Calculated properties

crystal & space group & case & experimental value & method & remark & highest zone-center phonon frequency [cm-1] \\
\hline
SnTa & P6₃/mmc, #194 & - & - & rev-vdW-DF2 & without LO-TO splitting & 223 \\
Ge3Si & P-3m1 & +2% biaxial strain in the (11-20) plane & - & GFN1-xTB (tight binding) & without LO-TO splitting & 313 \\
AuYOTe & P3m1, #156 & - & - & MACE-MPA-0 (machine-learned potential) & without LO-TO splitting & 336 \\
Al₃P₂As & Imm2, #44 & - & - & r2SCAN meta-GGA & without LO-TO splitting & 436 \\
Ga₂InAs₃ & P3m1, #156 & - & - & r2SCAN meta-GGA & without LO-TO splitting & 258 \\
ZnHg₂S₂Se & P3m1, #156 & uniaxial [11̄00] strain of -2% & - & Stillinger-Weber (force field) & without LO-TO splitting & 425 \\
InRe₆GeC₂ & P4/mmm, #123 & - & - & PET-OMat-S (machine-learned potential) & without LO-TO splitting & 812 \\
Cd4Pb2S3Se3 & P3m1 & - & - & MACE-MPA-0 (machine-learned potential) & without LO-TO splitting & 250 \\
Pb₃In & Fm3̄m, #225 & - & - & PET-OMat-S (machine-learned potential) & without LO-TO splitting & 64 \\
Cd₃Se₂Te & Cmc2₁, #36 & uniaxial [100] strain of -3.6% & - & PET-OMAD-S+D3(BJ) (machine-learned potential) & without LO-TO splitting & 204 \\
ordered Sn₀.₅Ge₀.₅S₀.₅Se₁.₅ & - & freestanding sheet & - & PET-OMat-S+D3(BJ) (machine-learned potential) & without LO-TO splitting & 319 \\
delta-titanium hydride & - & - & - & r2SCAN meta-GGA & without LO-TO splitting & 1322 \\
ordered ZnS₀.₅Te₀.₅ & P4̄m2, #115 & - & - & PW91 & without LO-TO splitting & 266 \\
ScAgS₂ & R3m, #160 & - & - & r2SCAN meta-GGA & without LO-TO splitting & 367 \\
Ga₂Y & P6/mmm, #191 & - & - & r2SCAN meta-GGA & without LO-TO splitting & 279 \\
NaSbOSe & R3m, #160 & - & - & SevenNet-0 (machine-learned potential) & without LO-TO splitting & 266 \\
AlLaPbO₄ & I4mm, #107 & - & - & r2SCAN meta-GGA & without LO-TO splitting & 638 \\
InCu₂ScO₄ & P3̄m1, #164 & +2% biaxial strain parallel to (0001), zero out-of-plane strain & - & MACE-MPA-0 (machine-learned potential) & without LO-TO splitting & 654 \\
wurtzite zinc sulphide & P6₃mc, #186 & +2% biaxial strain parallel to (0001) & unstrained ZnS (F-43m): highest zone-centre phonon 277.5 cm⁻¹ (16 K, Raman scattering) & GGA-PBE & without LO-TO splitting & 316 \\
VPdSi & P-62m & - & - & PET-OMat-S (machine-learned potential) & not the ground state; without LO-TO splitting & 380 \\
rutile germania & P4₂/mnm, #136 & uniaxial [100] strain of +1.6% & unstrained GeO2 (rutile-type, P42/mnm): highest zone-centre phonon 873 cm⁻¹ (300 K, micro-Raman spectroscopy) & WC & without LO-TO splitting & 803 \\
cuprite-type silver(I) oxide & - & -1.5% biaxial strain parallel to (001) & unstrained Ag2O (Pn-3m): highest zone-centre phonon 540 cm⁻¹ (powder, 300 K, far-infrared absorption) & GGA-PBEsol & without LO-TO splitting & 577 \\
CdZn5S5Se & P3m1 & - & - & PBE+D3 & without LO-TO splitting & 367 \\
ZnPbS₂ & P3m1, #156 & - & - & PET-OMat-S (machine-learned potential) & without LO-TO splitting & 293 \\
MoOS & P4/nmm, #129 & - & - & GGA-PBEsol & without LO-TO splitting & 723 \\
Zn₂Cd₄S₅Te & P3m1, #156 & - & - & Stillinger-Weber (force field) & without LO-TO splitting & 437 \\
TiS₂ (titanium disulfide) & P3̄m1, #164 & +1.5% biaxial strain parallel to (0001) & - & DFT-LDA & without LO-TO splitting & 373 \\
1T-platinum diselenide & - & +0.8% biaxial strain parallel to (0001) & - & optB88-vdW & doubtful: it relaxed to a cell whose proportions differ from the given one's by over 8%; without LO-TO splitting & 214 \\
Mo₂W & P3̄m1, #164 & uniaxial [0001] strain of -2.4% & - & PET-OMAD-S (machine-learned potential) & without LO-TO splitting & 232 \\
KScO2 & R-3m & +3% uniaxial strain along [1-100], other dimensions held & - & DFT-LDA & without LO-TO splitting & 524 \\
AlGaNP & P3m1, #156 & -3% strain along the [112̄0] axis, no transverse cell relaxation & - & MACE-MPA-0+D3(BJ) (machine-learned potential) & without LO-TO splitting & 622 \\
ordered Ga₀.₂₅Al₀.₇₅N & P4̄3m, #215 & - & - & GGA-PBE & without LO-TO splitting & 692 \\